{"compound": "monoclinic Cu2Ni3W", "space_group": "Cm", "method": "r2SCAN", "volume [Å³ per atom]": 11.6}
{"compound": "monoclinic NbO5Ru", "space_group": "P2/c", "method": "r²SCAN+rVV10", "volume [Å³ per atom]": 11.2}
{"compound": "monoclinic Ge2O5Pd3", "space_group": "C2/m", "method": "r2SCAN", "volume [Å³ per atom]": 11.1}
{"compound": "BiMnF6", "space_group": "P-1", "method": "r²SCAN+U+rVV10", "volume [Å³ per atom]": 14.2}
{"compound": "CoIrO3", "space_group": "P-1", "method": "r²SCAN+U", "volume [Å³ per atom]": 11.6}
{"compound": "monoclinic Mn2S5Sc2", "space_group": "P2/m", "method": "r²SCAN+rVV10", "volume [Å³ per atom]": 19.9}
{"compound": "CaMn3Pt2", "space_group": "P6/mmm", "method": "r2SCAN", "volume [Å³ per atom]": 18.7}
{"compound": "cubic AlHfLiPt", "space_group": "F-43m", "method": "HSEsol", "volume [Å³ per atom]": 15.2}
{"compound": "orthorhombic Te5Zr2", "space_group": "Cmcm", "method": "r²SCAN+rVV10", "volume [Å³ per atom]": 27.3}
{"compound": "beta-BaCu2S2", "measured": "BaCu2S2 (Pnma): volume = 19.67 Å³/atom (diffraction)", "method": "r²SCAN+rVV10", "volume [Å³ per atom]": 18.8}
{"compound": "monoclinic AgOPt3", "space_group": "Pm", "method": "r2SCAN", "volume [Å³ per atom]": 14.7}
{"compound": "AlB", "space_group": "P2/m", "method": "r2SCAN", "volume [Å³ per atom]": 10.8}
{"compound": "hexagonal GaInNi2O5", "space_group": "P63/mmc", "method": "r²SCAN+U", "volume [Å³ per atom]": 10.8}
{"compound": "orthorhombic F7TaTi", "space_group": "C2221", "method": "r²SCAN+U+rVV10", "volume [Å³ per atom]": 13.4}
{"compound": "cubic Fe5Pd", "space_group": "F-43m", "method": "r2SCAN", "volume [Å³ per atom]": 12.9}
{"compound": "tetragonal O6PbW2", "space_group": "P4/mmm", "system": "NM calculation", "method": "r2SCAN", "volume [Å³ per atom]": 13.2}